First-principles data

| crystal | symmetry | method | volume [Å³/atom] | measured |
|---|---|---|---|---|
| L12 Pd₃Ti | - | PET-OMAD-S (machine-learned potential) | 14.5 | volume = 13.94 Å³/atom (diffraction) |
| GaAlP2 | R3m | LDA | 20.1 | - |
| tetragonal CHf₂N | P4/mmm, #123 | PET-OMAD-S (machine-learned potential) | 11.8 | - |
| TiP-type AsZr | P6₃/mmc, #194 | LDA | 19.7 | volume = 20.16 Å³/atom (diffraction) |